Calculated properties

PBE run on Nb2O5 (Cmmm), +2% strain applied along the [001] axis finished: hole mass (harmonic mean over directions) = 2.206 m_e
MACE-MPA-0 (machine-learned potential) run on Ge2PbSn (R3m) finished: elastic constant C44 = 12.28 GPa, Poisson's ratio (Hill average) = 0.326, longitudinal speed of sound in a polycrystal = 2.941 km/s, transverse speed of sound in a polycrystal = 1.494 km/s, elastic Debye temperature = 159.9 K
vdW-DF-cx run on CrTaTe4 (P2/m), spins alternating (100) planes finished: density of states within about 0.4 eV of the Fermi level = 0.407 states/eV per atom, largest spin moment on one atom = 2.732 μB
PBEsol run on Li3Co2NiO6 (C2/m), +0.8% biaxial strain in the (001) plane finished: net moment = 0.08 μB/atom
AM05 run on L12 FePd3 finished: density of states within about 0.2 eV of the Fermi level = 0.903 states/eV per atom, mean Fermi velocity = 2.748 10⁵ m/s, spin polarisation near the Fermi level = -52.32 %, largest spin moment on one atom = 3.261 μB; vs experiment: ordered moment = 2.86 μB (Cu3Au type, for Fe)
rigid-ion Morse (force field) run on O6Si2Ti (C2), (001) in-plane biaxial strain of +0.75% finished: volume = 14.6 Å³/atom
WC run on In2Ag3Sn2 (C2/m) finished: density of states within about 0.2 eV of the Fermi level = 0.366 states/eV per atom
PBEsol run on ScMn6Sn6 (P6/mmm), spins alternating (0001) planes finished: net moment = 0.00 μB/atom
PBEsol run on GaP (R-3m), +2% biaxial strain in the (11-20) plane finished: volume = 20.8 Å³/atom; vs experiment: unstrained GaP (F-43m): volume = 20.24 Å³/atom (diffraction)
r2SCAN run on Mo5N6Nb (C2/m), -1.5% strain applied along the [001] axis finished: longest distance from Mo to its first shell of neighbours = 2.221 Å, mean transverse strain = 0.358 %
rev-vdW-DF2 run on GeSc2Se2Te2, 2D slab (remark: doubtful) finished: ionization energy = 5.45 eV
PBEsol run on Co3NiTi2 (Amm2), with the lattice vectors of Co3NiIn2 finished: mean distance to the nearest neighbour = 2.526 Å, mean distance from the Ti site to its 12 nearest neighbours = 2.710 Å